First-principles data

According to r2SCAN+rVV10, ZnSb2 (Pna21) has a K0 of 47 GPa.
According to DFT (r2SCAN), PON (I4_1/a) has a K0 of 17 GPa. When PON (cristobalite-type, I-42d) is measured, the bulk modulus is 80 GPa (298 K, rough Birch-Murnaghan fit to all P-V data, including above the 12-20 GPa transition, synchrotron X-ray diffraction compression).
According to r2SCAN+rVV10, Al35Si2Sb35 (P31m) has a K0 of 57 GPa.
According to r2SCAN+rVV10, InSbSe3 (C2/m) has a K0 of 28 GPa.
At the DFT (r2SCAN) level, V2Mn5Co2Al3 (I-4m2) shows a K0 of 84 GPa.
At the DFT (LDA) level, Mg2B2O (R-3m) shows a K0 of 161 GPa.
At the DFT (LDA) level, MgCoB4 (Cmmm) shows a K0 of 223 GPa.
At the DFT (r2SCAN) level, Ta2Mo4C3N3 (Amm2) shows a K0 of 364 GPa.
At the r2SCAN+rVV10 level, KCaCu2Sb2 (P-3m1) shows a K0 of 44 GPa.
According to DFT (r2SCAN), Hf2Ti3GeO12 (Cmm2) has a K0 of 232 GPa.
At the DFT (r2SCAN) level, SrZnOS (P6_3mc) shows a K0 of 70 GPa.
At the r2SCAN+rVV10 level, CaCuP (P6_3/mmc) shows a K0 of 83 GPa.
At the DFT (r2SCAN) level, LiCaFeAs2 (Cccm) shows a K0 of 46 GPa.
According to r2SCAN+U, Lu3Ga3Mo2O12 (Ia-3d) has a K0 of 175 GPa.
At the DFT-PBEsol level, Mg4Ta2WAu5 (P4/mmm) shows a K0 of 122 GPa.
According to DFT (r2SCAN), α-Mg3Bi2 (P-3m1) has a K0 of 41 GPa. Experimentally, Mg3Bi2 (P-3m1) has a bulk modulus of 37 GPa (trigonal CaAl2Si2-type, 300 K, equation of state fit to powder XRD).